Formula, Space group, System, Theory, Result, measured
W5AlN6, P3m1, -, MACE-MPA-0 (machine-learned potential), formation energy -0.3 eV per atom, -
HfV2SiC4, P3m1, at 16 GPa, DFT (PBEsol), volume 11 Å³ per atom, -
CdZn3GeO6, R3m, -, evGW0@r²SCAN, theoretical band gap 1.3 eV, -
wurtzite zinc sulphide, P6_3mc, +3.6% shear strain between [1-100] and [11-20], PBEsol+D3(BJ), electron effective mass 0.16 electron masses, unstrained ZnS (P63mc): electron mass 0.28 m_e (experimental value quoted from Madelung's 1992 compilation)